compound, space group, system, method, remark, result, observed
Ag5Ge, Amm2, -, DFT-r2SCAN, -, cell volume per atom 17.4 Å^3/atom, -
H4SnNBr3, R3, -, DFT-HSE06, -, calculated E_gap 2.76 eV, -
PdIn, Pm-3m, (110) plane strained biaxially by +1.2%, DFT (LDA), -, DOS near EF (about ±0.2 eV) 0.354 states/eV per atom; Fermi velocity averaged over the Fermi surface 9.898 10⁵ m/s; ΔE vs. the undeformed cell 2.974 meV/atom; mean in-plane stress σ∥ (positive = tensile) 2.227 GPa, -
TaNb5Mo6, Immm, (100) plane strained biaxially by +3%, DFT-r2SCAN, -, a-axis lattice constant 4.413 Å; cell parameter along the b axis 6.636 Å; cell parameter along the c axis 14.06 Å; density ρ 9.851 g/cc; mean nearest-neighbour (NN) spacing 2.760 Å; shortest center-to-vertex distance in the Ta coordination polyhedron 2.763 Å, -
C6HCl2N3O6, C2, at p = 1.5 GPa, DD-RSH-CAM, -, calculated direct band gap 5.406 eV, -
C26H26Br2N2Te3, P-1, -, HISS+SOC, -, CBM effective mass 1.68 mₑ, -
Zr3NbTi2Ge4, Amm2, (100) plane strained biaxially by -0.8%, DFT-r2SCAN, -, reflectance R at λ = 589 nm 49.13 %; refractive index n (λ = 589 nm) 3.453; optical extinction coefficient at a wavelength of 589 nm 2.706; refractive index n (λ = 193 nm) 2.212; optical extinction coefficient at a wavelength of 193 nm 2.569, -
alpha-GeSe, Pnma, "+1.5% uniaxial strain along [010], other dimensions held", DFT-HSE06, -, calculated direct band gap 1.563 eV, "unstrained GeSe (Pnma): smallest direct gap 1.15 eV (single crystal, room-temperature absorption)"
ordered Cd0.5Mg0.5Se, P3m1, [11-20]–[1-100] shear strain: +2.4%, DFT-PBEsol, -, ΔE vs. the undeformed cell 0.688 meV/atom; shearing stress (τ) 0.336 GPa, -
CoMn, P4/mmm, -, RPA@PBEsol, doubtful: it includes the strain energy of another functional's geometry, formation energy 0.08 eV/atom, -
Mg2SnHg2S5, R3m, -, PET-OMAD-S (machine-learned potential), -, cell volume per atom 19.8 Å^3/atom, -
Cs2MoI6, P-3m1, at the lattice parameters of Cs2UI6, PBEsol+SOC, -, DOS near EF (about ±0.2 eV) 0.577 states/eV per atom; largest atomic spin magnetic moment 1.706 Bohr magnetons; largest magnitude of the atomic orbital moment μL 0.094 Bohr magnetons, -
Mo3Ni2AgAl15, Cm, -, EAM (force field), doubtful: it relaxed to a cell whose proportions differ from the given one's by over 8%; without LO-TO splitting, top zone-centre optical mode 285 cm-1, -
RbCuF6, R-3, -, DFT (LDA), without LO-TO splitting, top zone-centre optical mode 636 cm-1, -
C8H6N2O2Se4, P-1, -, r2SCAN+D3(BJ), -, hole conductivity effective mass (directional harmonic mean) 0.511 mₑ, -
Br, I-43m, -, rev-vdW-DF2, -, cell volume per atom 54.3 Å^3/atom, "Br (Cmce): volume 32.25 Å³/atom (80 K, diffraction)"